DFT results

tetragonal AgCo₂Ni (P4/mmm, tetragonal) was studied in DFT-PBE, where its directionally averaged resistivity–mean free path product equals 6.563 10⁻¹⁶ Ω m², its basal-plane ρλ equals 7.319 10⁻¹⁶ Ω m² and its c-axis resistivity–mean free path product equals 5.439 10⁻¹⁶ Ω m². Within rSCAN, GaAlSb2 (R3m) is found to have an average volume per atom of 29.2 Å³ per atom. cubic GeHfNi (F-43m, cubic) ((001) in-plane biaxial strain of +2%, no out-of-plane cell relaxation) was studied in MACE-MPA-0+D3(BJ) (machine-learned potential), where its ΔE vs. the undeformed cell equals 14.24 meV/atom and its average in-plane stress (tensile positive) equals 6.636 GPa. Within SCAN, tetragonal potassium hydrogen difluoride (I4/mcm, tetragonal) ((110)-plane biaxial strain: -1.2%) is found to have a theoretical Eg of 8.40 eV. B1 aluminum antimonide was studied in optB88-vdW, where its average volume per atom equals 24.8 Å³ per atom. Measurements on AlSb (F-43m) find a volume of 28.86 Å³/atom (diffraction). Within SevenNet-0 (machine-learned potential), tetragonal ordered Sc₀.₆In₀.₂Ga₀.₂N (I4mm, tetragonal) (uniaxially strained by -0.5% along [001]) is found to have a ΔE vs. the undeformed cell of 0.247 meV/atom and a σ_uniaxial (tensile > 0) of -1.379 GPa. orthorhombic CoFe₂Ni₈Pt (Amm2, orthorhombic) (uniaxially strained by -1.2% along [001]) was studied in PET-OMat-S (machine-learned potential), where its average volume per atom equals 11.3 Å³ per atom. Within r2SCAN0, a freestanding sheet of manganese bromide (in-plane strain: +1%, biaxial) is found to have a theoretical Eg of 5.74 eV. tetragonal lutetium tantalate (P-4m2, tetragonal) (at 6 GPa) was studied in optB88-vdW, where its average volume per atom equals 10.9 Å³ per atom. In experiments on LuTaO4 (P2/c) at ambient pressure, the volume is 11.92 Å³/atom (diffraction). K5Cl4I (R-3m) (at 4 GPa) was studied in PET-OMat-S (machine-learned potential), where its average volume per atom equals 29.3 Å³ per atom. NaLi2F3 (P21/m) was studied in LAK (remark: doubtful: it includes the strain energy of another functional's geometry), where its configurational energy (P2/m ordering taken as zero) equals -18.36 meV/atom. orthorhombic Co₂InScZr (Cmmm, orthorhombic) (at 5 GPa) was studied in DFT-PBE, where its mean density of states in a window of roughly ±0.2 eV centred on EF equals 1.030 states/eV per atom.